DFT results

We ran DFT (LDA) on zabuyelite (Li2CO3) (space group C2/c) and found that its lattice parameter a is 8.302 angstrom, its lattice constant b is 4.915 angstrom, its c lattice constant is 5.907 angstrom and its unit-cell angle β is 116.07 degrees. In experiments on it, a = 8.345, b = 4.975, c = 6.16 Å (4 K, neutron powder diffraction, on the paper's own axes). We ran rev-vdW-DF2 on InVO4 (indium vanadate) (space group Cmcm) and found that its C33 is 139 GPa, its C44 is 44.0 GPa and its C66 is 33.7 GPa. When tetragonal LaC2 (space group I4/mmm) is calculated with PET-OMATPES (a learned potential that was trained on r2SCAN), at its own relaxed structure and not DFT's, the atomic volume is 17.1 A^3/atom. Experimentally, it has a volume of 16.95 Å³/atom (diffraction). We ran revTPSS on AgBiP2Se6 (space group R-3) and found that its atomic volume is 27.3 A^3/atom. As measured, AgBiP2Se6 (R-3) has a volume of 25.30 Å³/atom (293 K, diffraction). We ran PBE0 on α-quartz germania (space group P3121) and found that its computed electronic band gap is 6.23 eV. As measured, it has a band gap of 6.6 eV (hexagonal, quartz type). When Y-123 (Y-123) is calculated with revTPSS, the lattice parameter a is 3.814 angstrom, the lattice constant b is 3.893 angstrom and the c lattice constant is 11.547 angstrom. Experiment gives Ba2YCu3O7 (Pmmm) a = 3.813, b = 3.881, c = 11.633 Å (diffraction, on the paper's own axes). We ran DFT-PBE on half-Heusler zirconium nickel tin (space group F-43m) and found that its computed Eg^dir is 0.91 eV. Experimentally, ZrNiSn (F-43m) has a smallest direct gap of 1.0 eV (half-Heusler, single crystal, optical reflectivity with Kramers-Kronig analysis). When Mn3Sn (space group P63/mmc) is calculated with BEEF-vdW, the atomic volume is 15.3 A^3/atom. When it is measured, the volume is 15.77 Å³/atom (diffraction). We ran r2SCANh on δ′-LiAl3 (space group Pm-3m) and found that its atomic volume is 16.0 A^3/atom. When xenotime erbium orthophosphate is calculated with vdW-DF-cx (remark: without LO-TO splitting), the ω_max(Γ) is 1041 1/cm. Experimentally, ErPO4 (I41/amd) has a highest zone-centre phonon of 1060 cm⁻¹ (single crystal, 295 K, polarised Raman scattering). When SrB6 (strontium hexaboride) (space group Pm-3m) is calculated with optB88-vdW, the enthalpy of formation is -0.50 eV atom⁻¹. In the lab, it shows a formation enthalpy of -50.4 kcal/mol, or -0.312 eV/atom (298 K). When V5Si3 (space group I4/mcm) is calculated with LAK, the lattice parameter a is 9.459 angstrom and the c lattice constant is 4.750 angstrom. Experimentally, it has a = 9.431, c = 4.756 Å (tetragonal).